compound & symmetry & case & method & result & experiment \\
\hline
beta-CdIn$_{2}$Se$_{4}$ & I$\bar{4}$, no. 82 & - & G0W0 with spin-orbit coupling & calculated E$_{g}$ 2.00 eV & band gap = 1.3 eV (β, indirect, absorption edge) \\
SrNiH2O & P4/mmm & - & r2SCAN & max. atomic moment 1.13 μB; net magnetization 0.00 T; min(E$_{non}$-FM) − E$_{FM}$ -280 meV per magnetic atom & - \\
ZnRh2O4 & Fd-3m & - & r2SCAN & calculated E$_{g}$ 1.38 eV & band gap = 2.1 eV (normal spinel, approximate value, ligand-field gap) \\
OsSbO$_{4}$ & C2/c, no. 15 & - & r2SCAN & net magnetic moment μ 0.00 μ_B/atom & - \\
NiTiO$_{2}$F$_{2}$ & I4$_{1}$md, no. 109 & element: Ni & PBEsol+U+V (U and V by linear response) & PBEsol+U+V max. site moment 1.72 μB & - \\
Ni$_{7}$Pd & P4/mmm, no. 123 & - & PBE & magnetization μ_0M (PBE) 0.65 T & - \\
CaAuBi & F$\bar{4}$3m, no. 216 & - & r²SCAN with spin-orbit coupling & E$_{inv}$ (r2SCAN, negative for inverted bands) -2.38 eV & - \\
SrZnSb$_{2}$ & I4/mmm, no. 139 & - & r2SCAN & V/N 28.0 Å³ per atom & SrZnSb2 (Pnma): volume = 28.08 Å³/atom (diffraction) \\
Mn$_{2}$TeSe & R$\bar{3}$m, no. 166 & - & r2SCAN & density 5.91 g/cc; atomization energy per atom 3.50 eV atom⁻¹ & - \\
Be(BF$_{4}$)F & Pnma, no. 62 & - & DD-r²SCANH & DD-r²SCANH E$_{g}$(min. direct) − E$_{g}$(fundamental) 0.02 eV & - \\
LiCaN & Pnma & - & HSE06 & calculated E$_{g}$ (direct) 2.43 eV & - \\
RbSbTe$_{2}$ & R$\bar{3}$m, no. 166 & - & r²SCAN+rVV10 & −ΔE$_{rxn}$ for O$_{2}$ uptake 4.58 eV per molecule; first-step O$_{2}$ uptake by mass 2.5 % & - \\
LiCo(SO4)2 & C2/m & - & r²SCAN+U & net magnetic moment μ 0.00 μ_B/atom & - \\
AgSnF$_{8}$ & Cc, no. 9 & - & r2SCAN & formation energy from the elements -1.74 eV atom⁻¹ & - \\
LiMo$_{5}$As$_{4}$ & I$\bar{4}$, no. 82 & - & r2SCAN & calculated E$_{g}$ 0.00 eV & - \\
Li$_{3}$SbO$_{4}$ & P2/c, no. 13 & - & r2SCAN & ΔE for Li$_{2}$O(s) release 0.96 eV per formula unit & - \\
Cr$_{2}$PuO$_{7}$ & Cmc2$_{1}$, no. 36 & - & r2SCAN & formation energy from the elements -2.33 eV atom⁻¹ & - \\
Hf5NiIr4 & Cmcm & - & r2SCAN & formation energy from the elements -0.93 eV atom⁻¹ & - \\
TlCu$_{2}$F$_{5}$ & C2/c, no. 15 & - & r2SCAN & max. atomic moment 0.74 μB; net magnetization 0.00 T; min(E$_{non}$-FM) − E$_{FM}$ -46 meV per magnetic atom & - \\
CsRbSi$_{2}$ & C2/c, no. 15 & - & r2SCAN & density 3.04 g/cc; formation energy with respect to competing phases 12 meV atom⁻¹; atomization energy per atom 2.83 eV atom⁻¹ & - \\
Li$_{6}$Mn$_{2}$O$_{5}$ & C2, no. 5 & - & r2SCAN & max. atomic moment 3.75 μB; net magnetization 0.00 T; min(E$_{non}$-FM) − E$_{FM}$ -230 meV per magnetic atom & - \\
Na$_{2}$MgI$_{4}$ & Pnma, no. 62 & - & r2SCAN & net magnetic moment μ 0.00 μ_B/atom & - \\
BeGeF$_{4}$ & P2$_{1}$/m, no. 11 & - & HSE06+D3, of the electrons alone, at long wavelengths & refractive index 1.513; birefringence 0.059 & - \\
Fe2F7 & P21 & - & r²SCAN+U & max. atomic moment 3.79 μB; net magnetization 0.00 T; min(E$_{non}$-FM) − E$_{FM}$ -46 meV per magnetic atom & - \\
EuPtBi & Pnma, no. 62 & - & PBE & max. atomic moment 6.73 μB; net magnetization 0.00 T; absolute value of the spin polarization at E$_{F}$ 0.0 %; min(E$_{non}$-FM) − E$_{FM}$ -10 meV per magnetic atom & - \\
RbCoCl$_{3}$ & P4/mmm, no. 123 & transition: Néel & PBE+U linear response, Monte Carlo & AFM transition temperature T_N from linear-response J$_{ij}$ 217 K & RbCoCl3 (P63/mmc): Néel temperature = 28 K (by Mössbauer spectroscopy) \\
ZrIrSi & Pnma, no. 62 & - & PBE & formation energy from the elements -1.12 eV atom⁻¹ & - \\
HfZr2Ir3Sb3 & P3m1 & - & r2SCAN & formation energy with respect to competing phases 0 meV atom⁻¹ & - \\
MnTe & P4222 & - & r²SCAN+rVV10 & V/N 29.9 Å³ per atom & MnTe (P63/mmc): volume = 25.08 Å³/atom (diffraction) \\
Ni$_{2}$O$_{3}$ & C2/m, no. 12 & - & r²SCAN+U & formation energy from the elements -0.87 eV atom⁻¹ & Ni2O3 (phase not stated): formation enthalpy = -489.5 kJ/mol \\
Al$_{4}$CO$_{4}$ & Cmc2$_{1}$, no. 36 & - & PBE & V/N 12.7 Å³ per atom & volume = 12.46 Å³/atom (diffraction) \\
LiTcO4 & P63mc & - & PBE & density 1.83 g/cc; formation energy with respect to competing phases -192 meV atom⁻¹; atomization energy per atom 5.24 eV atom⁻¹ & - \\